SrAg2SiSSe3 (P1) | OFR2 | volume: 23.6 Å³ per atom
HfAuAl (P-6m2) | PET-MAD-S 1.6 (machine-learned potential) | volume: 17.9 Å³ per atom
Sc2InN3 (Immm) | PET-MAD-S 1.6 (machine-learned potential) | volume: 11.8 Å³ per atom
trigonal BaSi2 | GAM (remark: doubtful) | volume: 24.5 Å³ per atom [measured: volume 25.20 Å³/atom (diffraction)]